Computed values

1. In5P3As2 (I-4m2, no. 119): PET-OMAD-S+D3(BJ) (machine-learned potential) shear modulus (Hill average) 28.25 GPa, Young's modulus (Hill average) 74.03 GPa, elastic constant C11 110.3 GPa, elastic constant C12 32.25 GPa, elastic constant C13 53.14 GPa, elastic constant C33 87.74 GPa
2. N-melilite (Y2Si3N4O3): MACE-MPA-0 (machine-learned potential) shear modulus (Hill average) 92.96 GPa, Young's modulus (Hill average) 235.3 GPa, elastic constant C11 307.7 GPa, elastic constant C12 121.5 GPa, elastic constant C13 91.06 GPa, elastic constant C33 287.4 GPa
3. Mg4Zn4S5Se3 (R3m, no. 160): SevenNet-0 (machine-learned potential) shear modulus (Hill average) 22.65 GPa, Young's modulus (Hill average) 59.97 GPa, elastic constant C11 88.62 GPa, elastic constant C12 43.69 GPa, elastic constant C13 36.11 GPa, elastic constant C33 101.8 GPa
4. Al2PN (R3m, no. 160): PET-OMat-S (machine-learned potential) shear modulus (Hill average) 60.21 GPa, Young's modulus (Hill average) 152.8 GPa, elastic constant C11 183.0 GPa, elastic constant C12 52.16 GPa, elastic constant C13 69.38 GPa, elastic constant C33 261.8 GPa
5. Bi4PO4I (C2/m, no. 12): SevenNet-0 (machine-learned potential) shear modulus (Hill average) 28.84 GPa, Young's modulus (Hill average) 72.90 GPa, Poisson's ratio (Hill average) 0.264, longitudinal speed of sound in a polycrystal 3.182 km/s, transverse speed of sound in a polycrystal 1.802 km/s, elastic Debye temperature 220.6 K
6. zirconium(IV) silicate (P-421m, no. 113): MACE-MPA-0 (machine-learned potential) shear modulus (Hill average) 121.7 GPa, Young's modulus (Hill average) 304.3 GPa, elastic constant C11 279.9 GPa, elastic constant C12 149.2 GPa, elastic constant C13 126.0 GPa, elastic constant C33 505.8 GPa [measured: ZrSiO4 (phase not stated): shear modulus 109 GPa (isotropic average); ZrSiO4 (zircon, I41/amd): Young's modulus 207 GPa (ceramic, 5-15% porosity)]
7. SiGe11 (P3m1, no. 156): PET-OMAD-S (machine-learned potential) shear modulus (Hill average) 43.22 GPa, Young's modulus (Hill average) 106.9 GPa, elastic constant C11 130.2 GPa, elastic constant C12 42.22 GPa, elastic constant C13 31.02 GPa, elastic constant C33 139.3 GPa
8. Hg6S4SeTe (P3m1, no. 156): DFT (PBEsol) shear modulus (Hill average) 13.90 GPa, Young's modulus (Hill average) 38.39 GPa, elastic constant C11 73.44 GPa, elastic constant C12 47.86 GPa, elastic constant C13 38.81 GPa, elastic constant C33 87.73 GPa
9. FeCoPdMn (Pmmm, no. 47): PET-OMat-S (machine-learned potential) shear modulus (Hill average) 58.74 GPa, Young's modulus (Hill average) 157.1 GPa, Poisson's ratio (Hill average) 0.337, longitudinal speed of sound in a polycrystal 5.276 km/s, transverse speed of sound in a polycrystal 2.617 km/s, elastic Debye temperature 368.5 K
10. FePd2Pt (Pmmm): PET-OMat-S (machine-learned potential) shear modulus (Hill average) 80.39 GPa, Young's modulus (Hill average) 192.9 GPa, Poisson's ratio (Hill average) 0.200, longitudinal speed of sound in a polycrystal 3.970 km/s, transverse speed of sound in a polycrystal 2.432 km/s, elastic Debye temperature 330.4 K
11. Hg5S4Se (Imm2): Stillinger-Weber (force field) shear modulus (Hill average) 22.99 GPa, Young's modulus (Hill average) 61.69 GPa, Poisson's ratio (Hill average) 0.341, longitudinal speed of sound in a polycrystal 3.493 km/s, transverse speed of sound in a polycrystal 1.714 km/s, elastic Debye temperature 194.3 K
12. greenockite (cadmium monosulfide): BLYP shear modulus (Hill average) 17.31 GPa, Young's modulus (Hill average) 46.18 GPa, elastic constant C11 71.20 GPa, elastic constant C12 37.14 GPa, elastic constant C13 30.13 GPa [measured: shear modulus 15 GPa, Young's modulus 42 GPa, C11 90.7 GPa, C12 54 GPa (greenockite, single crystal, 298 K), C13 46.2 GPa (single crystal, 298 K)]
13. InGaS2 (Pm, no. 6): PET-MAD-S 1.6+D3(BJ) (machine-learned potential) shear modulus (Hill average) 20.03 GPa, Young's modulus (Hill average) 50.44 GPa
14. Al4P3As (Amm2, no. 38): SevenNet-l3i5 (machine-learned potential) shear modulus (Hill average) 38.45 GPa, Young's modulus (Hill average) 99.76 GPa, Poisson's ratio (Hill average) 0.297, Vickers hardness (empirical estimate) 5.806 GPa, longitudinal speed of sound in a polycrystal 7.056 km/s, transverse speed of sound in a polycrystal 3.791 km/s
15. Mn6IrPd (P-6m2, no. 187): MACE-MPA-0 (machine-learned potential) shear modulus (Hill average) 79.30 GPa, Young's modulus (Hill average) 161.3 GPa, elastic constant C11 206.4 GPa, elastic constant C12 21.97 GPa, elastic constant C13 -28.29 GPa, elastic constant C33 168.9 GPa
16. Ti4Hf2CN (P-3m1, no. 164): PET-OMat-S (machine-learned potential) shear modulus (Hill average) 45.98 GPa, Young's modulus (Hill average) 122.8 GPa, elastic constant C11 222.4 GPa, elastic constant C12 113.0 GPa, elastic constant C13 65.80 GPa, elastic constant C33 194.4 GPa